RbCsAg<sub>4</sub>P<sub>2</sub> (space group I-4m2) was studied in TM, where its formation energy equals 0.0 eV per atom.
AlN (space group P4<sub>2</sub>/mnm) (+2% biaxial strain in the (110) plane, other dimensions held) was studied in B3PW91, where its calculated smallest direct gap equals 5.297 eV. Experimentally, AlN (F-43m) has a smallest direct gap of 5.93 eV (film, spectroscopic ellipsometry).
HfTiN<sub>2</sub>S (space group I4mm) (+0.5% biaxial strain in the (001) plane) was studied in HSE06 (remark: without LO-TO splitting), where its highest Γ-point phonon frequency equals 677 cm⁻¹.
Within r²SCAN+SOC, Zr<sub>4</sub>PdAg (space group Cmmm) is found to have a formation energy of -0.3 eV per atom.
Within LDA, TiPt2S6 (space group C2/m) is found to have a m<sub>h</sub>* (harmonic average over directions) of 1.100 m₀.
Within LDA, Cu2InAlSeS3 (space group P1) is found to have a CBM effective mass of 0.11 m₀.
Cs<sub>2</sub>AsF<sub>5</sub> (space group I4mm) was studied in PBEsol, where its lowest optical phonon frequency at Γ (imaginary shown as negative) equals 47.66 cm⁻¹, its orientationally averaged electronic relative permittivity ε<sub>r</sub>,∞ equals 2.269, its directionally averaged long-wavelength refractive index equals 1.506 and its double refraction (n<sub>e</sub> − n<sub>o</sub>) equals -0.034.
Within PBEsol+SOC, BaAuCuZn (space group R3m) is found to have a calculated electronic band gap of 0.0 eV.
Within HSE06, AuGaSe<sub>2</sub> (space group P4<sub>2</sub>/m) (+2% biaxial strain in the (110) plane) is found to have a V/N of 35 A^3/atom.
LuScTa<sub>2</sub>O<sub>8</sub> (space group I-4m2) was studied in PBEsol, where its formation energy equals -3.1 eV per atom.
ScGa<sub>2</sub>AlN<sub>4</sub> (space group Cmmm) (+3% biaxial strain in the (010) plane, other dimensions held) was studied in mBEEF, where its E<sub>strained</sub> − E<sub>unstrained</sub> equals 27.10 meV/atom and its average in-plane normal stress (+ tensile, − compressive) equals 11.87 GPa.
Within revTPSS, beta-MoB (space group Cmcm) is found to have a V/N of 10 A^3/atom. In the lab, MoB (I41/amd) shows a volume of 10.23 Å³/atom (diffraction).
Cd4MgZnSe5Te (space group Cm) was studied in r2SCAN, where its V/N equals 28 A^3/atom.
Within MACE-MPA-0 (machine-learned potential), In<sub>2</sub>Ga<sub>2</sub>BSb<sub>5</sub> (space group I-4m2) is found to have a lowest optical phonon frequency at Γ (imaginary shown as negative) of 37.01 cm⁻¹.
CsBrF<sub>2</sub> (space group R-3m) (+1.5% biaxial strain in the (0001) plane) was studied in r2SCAN (remark: without LO-TO splitting), where its highest Γ-point phonon frequency equals 451 cm⁻¹.
Li<sub>2</sub>ZnSiTe<sub>4</sub> (space group I-42m) was studied in r2SCAN, where its CBM effective mass equals 0.26 m₀.
Within HISS, Ni<sub>2</sub>CuAl<sub>3</sub> (space group Cmmm) (at 20 GPa) is found to have a near-Fermi-level density of states (DOS, window half-width ≈ 0.2 eV) of 0.179 states/eV per atom.
Within LAK, W2Mo (space group Cmcm) is found to have a near-Fermi-level density of states (DOS, window half-width ≈ 0.2 eV) of 0.401 states/eV per atom.
Within HSE06+BSE, CsRbHOF (space group Cm) is found to have a binding energy E<sub>b</sub> of the lowest-energy direct exciton of 1.410 eV, a first bright exciton energy E<sub>X</sub> of 3.704 eV and a refractive index at 589 nm including excitonic effects of 1.638.
ZnSi (space group Pnma) was studied in PBEsol, where its formation energy equals 0.2 eV per atom.
CdGa<sub>2</sub>O<sub>4</sub> (space group P-42m) (+1.2% biaxial strain in the (001) plane) was studied in LDA, where its orientationally averaged electronic relative permittivity ε<sub>r</sub>,∞ equals 4.032 and its directionally averaged long-wavelength refractive index equals 2.008.
CaY<sub>2</sub>InS (space group P4/mmm) was studied in HSE06, where its second-order elastic constant C<sub>33</sub> equals 127.3 GPa, its second-order elastic constant C<sub>44</sub> equals 24.20 GPa, its ν<sub>H</sub> equals 0.231, its longitudinal sound speed in the polycrystalline material equals 5.016 km/s, its isotropic aggregate V<sub>S</sub> equals 2.968 km/s and its Debye temperature from elastic constants equals 322.2 K.
In2Al5As4P3 (space group R3m) (+1% biaxial strain in the (0001) plane) was studied in r2SCAN, where its V/N equals 24 A^3/atom.
CaY4 (space group I4/m) was studied in HSE06, where its calculated electronic band gap equals 0.0 eV.
Within PBEsol, MgTe (space group R3m) (remark: doubtful: two programs disagree under PBEsol; without LO-TO splitting) is found to have a highest Γ-point phonon frequency of 270 cm⁻¹.
Within HSE06+D3(BJ), Hf2ZrS4Te2 (space group P3m1) (at 2 GPa) is found to have a near-Fermi-level density of states (DOS, window half-width ≈ 0.2 eV) of 0.172 states/eV per atom.
Within PBEsol+DMFT, RhAl3 (space group P4/nmm) is found to have a largest lasting magnetic moment of any d shell in the paramagnetic regime of 0.055 μ_B, an instantaneous d-shell moment (maximum over sites) of 1.093 μ_B and a m*/m<sub>band</sub> of 1.042.
Within SCAN, Ti3CN2 (space group Immm) (remark: doubtful: it includes the strain energy of another functional's geometry) is found to have a formation energy of -1.7 eV per atom.
WRu5 (space group P-62m) was studied in r2SCAN, where its V/N equals 14 A^3/atom.
NaSrLaBr<sub>6</sub> (space group P3) was studied in MACE-MPA-0 (machine-learned potential), where its bulk modulus K equals 30 GPa.
CaBeGe (space group F-43m) was studied in TASK, where its CBM effective mass equals 0.38 m₀.
MnSeTe (space group P3m1) was studied in HSE06, where its near-Fermi-level density of states (DOS, window half-width ≈ 0.2 eV) equals 0.300 states/eV per atom, its spin polarization ratio near the Fermi energy equals 68.78 % and its highest spin moment of any atom equals 3.938 μ_B.